{"formula": "ordered InP0.2As0.8", "sg": "Cm", "xc": "PET-OMat-S+D3(BJ) (machine-learned potential)", "remark": "without LO-TO splitting", "highest zone-center phonon [cm-1]": 305}
{"formula": "Al6N8SnZn", "sg": "Pm", "case": "uniaxial ε_[010] = -4.5%, ε⊥ = 0", "xc": "GGA-PBE", "mean distance to the nearest neighbour [Å]": 1.884, "shortest distance from Al to its first shell of neighbours [Å]": 1.841, "longest distance from Al to its first shell of neighbours [Å]": 1.931}
{"formula": "ordered Mg0.5Zn0.5O", "sg": "R3m", "xc": "DFT-LDA", "remark": "doubtful: it includes the strain energy of another functional's geometry", "formation energy [eV/atom]": -2.27}
{"formula": "Co3Ge2SiTa3", "sg": "P-6", "xc": "PET-OMat-S (machine-learned potential)", "volume [Å³/atom]": 14.0}
{"formula": "24R-zinc sulfide", "sg": "R3m", "case": "(11-20)-plane biaxial strain: +1.5%", "xc": "PET-OMat-S (machine-learned potential)", "energy relative to the unstrained cell [meV/atom]": 3.652, "mean in-plane stress, positive in tension [GPa]": 1.933}
{"formula": "AlAs2B3N6", "sg": "P3m1", "case": "at 6 GPa", "xc": "PBE+D3(BJ)", "volume [Å³/atom]": 9.8}
{"formula": "HfO9Sr3TiZr", "sg": "Amm2", "case": "(100)-plane biaxial strain: +0.75%", "xc": "DFT-LDA", "hole mass (harmonic mean over directions) [m_e]": 1.355, "energy relative to the unstrained cell [meV/atom]": 1.556, "mean in-plane stress, positive in tension [GPa]": 2.767}
{"formula": "Cd2LaN4Ta", "sg": "I-4m2", "case": "at 12 GPa", "xc": "GGA-PBE", "density of states within about 0.2 eV of the Fermi level [states/eV per atom]": 0.061}
{"formula": "ordered Ge0.5Si0.5O2", "sg": "Cmmm", "case": "using the SnSiO4 cell parameters", "xc": "r²SCAN", "hole mass (harmonic mean over directions) [m_e]": 1.438}
{"formula": "FeMnSb", "sg": "P4/nmm", "xc": "PET-OMat-S (machine-learned potential)", "elastic constant C44 [GPa]": 23.37, "highest zone-centre vibration of the computed cell [cm⁻¹]": 252.0}
{"formula": "ilmenite-type lithium niobate", "sg": "R-3", "xc": "GGA-PBEsol", "remark": "doubtful: it includes the strain energy of another functional's geometry", "formation energy [eV/atom]": -2.62, "experimental value": "LiNbO3 (R3c): formation enthalpy -2.774 eV/atom"}
{"formula": "h-ScN", "sg": "P63/mmc", "xc": "PET-OMat-S (machine-learned potential)", "bulk modulus [GPa]": 153, "experimental value": "ScN (Fm-3m): bulk modulus 221 GPa (powder, synchrotron XRD in a diamond anvil cell to 53.9 GPa)"}